DFT results

Within GGA-PBEsol, BeCd₅Se₆ (space group No. 164) is found to have an atomic volume of 20.9 Å^3/atom.
Within GGA-PBE, ordered Ge₀.₃Si₀.₇ (space group No. 8) (+2% (100) biaxial strain) is found to have an atomic volume of 22.1 Å^3/atom.
Within DFT-LDA, cubic PbCsBr₃ (space group No. 221) is found to have an atomic volume of 38.2 Å^3/atom. When PbCsBr3 (Pm-3m) is measured, the volume is 40.45 Å³/atom (diffraction).
NbCu₂KSe₄ (space group No. 40) (under 1 GPa pressure) was studied in PET-OMat-S (machine-learned potential), where its atomic volume equals 25.6 Å^3/atom. Experimentally, NbCu2KSe4 (Ama2) at ambient pressure has a volume of 25.42 Å³/atom (diffraction).
Au₂Pd₇Cr₃ (space group No. 59) was studied in GGA-PBE, where its atomic volume equals 15.4 Å^3/atom.
Within r2SCAN meta-GGA, rutile SnO₂ (space group No. 136) (under 5 GPa pressure) is found to have an atomic volume of 11.8 Å^3/atom. Measurements on SnO2 (P42/mnm) at ambient pressure find a volume of 11.97 Å³/atom (diffraction).
AlB₃N₄ (space group No. 187) was studied in PBE+D3(BJ), where its atomic volume equals 10.7 Å^3/atom.
lonsdaleite Ge was studied in GGA-PBE, where its atomic volume equals 24.2 Å^3/atom. Measurements on Ge (Fd-3m) find a volume of 22.63 Å³/atom (diffraction).
Within vdW-DF2, SbB₇N₈ (space group No. 38) is found to have an atomic volume of 11.3 Å^3/atom.
ordered GaTe₀.₂₅Se₀.₇₅ (space group No. 164) (P-3m1-ordered, unlike-pair fraction 17%) was studied in PBE+D3(BJ), where its atomic volume equals 25.9 Å^3/atom.
Within r2SCAN meta-GGA, ordered Zr₀.₇₅Ti₀.₂₅C (space group No. 221) is found to have an atomic volume of 12.4 Å^3/atom.
AlGaP2 (space group P-4m2) (P-4m2 order with 22% unlike pairs) was studied in GGA-PBEsol, where its atomic volume equals 20.3 Å^3/atom.
Rh was studied in GGA-PBEsol, where its atomic volume equals 13.5 Å^3/atom. Measurements on it find a volume of 13.75 Å³/atom (diffraction).
Within GGA-PBEsol, Si₂CGe (space group No. 8) (-1.2% uniaxial strain parallel to [100]) is found to have an atomic volume of 14.9 Å^3/atom.
Within PET-MAD-S 1.6 (machine-learned potential), Lu6AuCd (space group Pm-3) is found to have an atomic volume of 24.7 Å^3/atom.
Within MACE-MPA-0 (machine-learned potential), PdCoFe₂ (space group No. 123) is found to have an atomic volume of 12.9 Å^3/atom.
YGaN₂ (space group No. 115) was studied in PBE+D3(BJ), where its atomic volume equals 14.6 Å^3/atom.
Within rev-vdW-DF2, PtTaTe₄ (space group No. 10) is found to have an atomic volume of 28.4 Å^3/atom.
ordered Ge₀.₅Sn₀.₅O (space group No. 99) was studied in rev-vdW-DF2, where its atomic volume equals 16.0 Å^3/atom.
MgGeN2 (space group P3m1) was studied in vdW-DF-C09, where its atomic volume equals 12.3 Å^3/atom.
Within r2SCAN meta-GGA, Al₂Cu₅Pt (space group No. 166) (under 2 GPa pressure) is found to have an atomic volume of 12.4 Å^3/atom.
Within PBE+D3(BJ), NbPBr (space group No. 187) is found to have an atomic volume of 19.3 Å^3/atom.
Within GGA-PBEsol, TaNbV2N4 (space group Pmm2) (+2% biaxial strain in the (001) plane) is found to have an atomic volume of 9.9 Å^3/atom.
Within PBE+D3(BJ), TaHf₂S₅Se (space group No. 156) (+3% uniaxial strain parallel to [1-100]) is found to have an atomic volume of 21.3 Å^3/atom.
GeCSi₆ (space group No. 8) (-1.2% (100) biaxial strain) was studied in GGA-PBEsol, where its atomic volume equals 17.7 Å^3/atom.
Mg4GeSiO8 (space group P3m1) (-0.8% uniaxial strain along [0001]) was studied in PET-MAD-S 1.6 (machine-learned potential), where its atomic volume equals 10.6 Å^3/atom.
ordered In₀.₁₂₅Ga₀.₈₇₅P (space group No. 156) (+3% (0001) biaxial strain) was studied in PET-OMat-S (machine-learned potential), where its atomic volume equals 22.6 Å^3/atom.
GeSi3O8 (space group Cmmm) (-0.5% biaxial strain in the (001) plane) was studied in GGA-PBEsol, where its atomic volume equals 8.2 Å^3/atom.
Within GGA-PBEsol, VTaO₅ (space group No. 65) (under 6 GPa pressure) is found to have an atomic volume of 16.4 Å^3/atom. Experimentally, VTaO5 (Pnma) at ambient pressure has a volume of 16.19 Å³/atom (diffraction).
ordered WS₀.₂₅Se₁.₇₅ (space group No. 8) was studied in PET-MAD-S 1.6+D3(BJ) (machine-learned potential), where its atomic volume equals 20.5 Å^3/atom.
GaCr₃B₄ (space group No. 47) was studied in PET-OMat-S (machine-learned potential), where its atomic volume equals 8.8 Å^3/atom.
Within MACE-MPA-0 (machine-learned potential), Sn₂ZrCa₃O₉ (space group No. 65) is found to have an atomic volume of 13.8 Å^3/atom.